First-principles data

PtMoW2 [P4/mmm]
functional: HSE06 hybrid DFT
volume: 15.4 Å³/atom

MgHfPt4Zn2 [P4/mmm]
functional: r2SCAN+SOC
density of states within about 0.2 eV of the Fermi level: 0.288 states/eV per atom

Co2Zn2Si [P-3m1]
functional: HISS
volume: 12.5 Å³/atom

LaYPd4Al2 [P-6m2]
functional: DFT (PBEsol)
bulk modulus: 104 GPa

CaCdAsH [P63mc]
functional: r2SCAN+D3(BJ)
computed band gap: 1.48 eV

Ti3Nb3Ge2Si [P-62m]
functional: DFT (PBEsol)
lowest optical phonon at the zone centre (negative if imaginary): 133.7 cm⁻¹

Fe2LaSi [C2/m]
functional: HSE06 hybrid DFT
net moment: 1.14 μB/atom

D022-Ga3Ti
functional: PET-OMAD-S (machine-learned potential)
energy of formation: -0.43 eV/atom

ScRbO2 [P6_3/mmc], pressure: 1.5 GPa
functional: PET-OMAD-S (machine-learned potential)
volume: 14.1 Å³/atom
measured: ScRbO2 (P63/mmc) at ambient pressure: volume 14.63 Å³/atom (diffraction)

AgGaSe2 (AGSe) [R-3m]
functional: r2SCAN meta-GGA
remark: without LO-TO splitting
top optical phonon: 209 cm-1
measured: AgGaSe2 (I-42d): highest zone-centre phonon 252.1 cm⁻¹ (polarised infrared spectroscopy)

Cs2Rb2OIBr [I4mm]
functional: SevenNet-0 (machine-learned potential)
volume: 42.4 Å³/atom

Hf2BaAs2 [I4/mmm]
functional: DFT (PBEsol)
volume: 24.8 Å³/atom

RhPdFeGe [F-43m]
functional: DFT (PBEsol)
remark: without LO-TO splitting
top optical phonon: 202 cm-1

SnGe7C4 [P3m1], +0.5% uniaxial deformation along [11-20]
functional: GFN1-xTB (tight binding)
computed band gap: 0.00 eV

Ga3AlP2Sb2 [P3m1], +2% uniaxial strain along [11-20], other dimensions held
functional: PET-OMat-S (machine-learned potential)
energy relative to the unstrained cell: 2.982 meV/atom
uniaxial stress, positive in tension: 1.853 GPa

Pb2GaFe3 [P6/mmm]
functional: HSE06 hybrid DFT
computed band gap: 0.00 eV

CaSrRb2As2 [P-4m2]
functional: SevenNet-l3i5 (machine-learned potential)
volume: 38.4 Å³/atom

Lu2In2GaN5 [R-3m]
functional: HSE06 hybrid DFT
energy of formation: -0.61 eV/atom

Al3N2P [P3m1]
functional: DFT-LDA
computed band gap: 0.00 eV

Ga2AuLa [R-3m]
functional: PET-OMAD-S (machine-learned potential)
bulk modulus: 77 GPa

ZnFe6Ge [P4/mmm]
functional: HSE06 hybrid DFT
remark: doubtful: it relaxed to a cell whose proportions differ from the given one's by over 8%
net moment: 2.15 μB/atom

KBrCl2 [R-3m]
functional: HSE06 hybrid DFT
elastic constant C44: 5.74 GPa

AuK3SeS [R3c]
functional: DFT (PBEsol)
mean electronic relative permittivity: 3.728
long-wavelength refractive index (mean over directions): 1.931
birefringence (extraordinary less ordinary index): 0.379

Si4C3Ge [Pmm2], pressure: 3 GPa
functional: v2-sregTM
density of states within about 0.2 eV of the Fermi level: 0.100 states/eV per atom